Crystal & Symmetry & Case & Functional & Remark & Result & observed \\
\hline
SrMg2O3 & Immm, No. 71 & - & optB88-vdW & doubtful: it includes the strain energy of another functional's geometry & formation enthalpy -3.1 eV/atom & - \\
chalcopyrite copper indium sulfide & I-42d, No. 122 & Cu-site Ga (GaCu), 1 out of 8 & hybrid DFT (HSE06) & - & computed widest gap in the density of states around E_F 0.794 eV; computed gap between the highest occupied and lowest unoccupied levels 0.000 eV & undoped CuInS2 (I-42d): band gap 1.5 eV (optical absorption and thermoreflectance) \\
Ca6ZnAl & I4/mmm, No. 139 & - & SG4 & doubtful: it includes the strain energy of another functional's geometry & formation enthalpy -0.1 eV/atom & - \\
SbS2 & C2/m, No. 12 & nanosheet, 2L & HSE06+D3 & - & ⟨d_NN⟩ 2.291 Å; thickness t measured between outermost atomic centres 7.641 Å; mean spacing of neighbouring layers 5.216 Å & - \\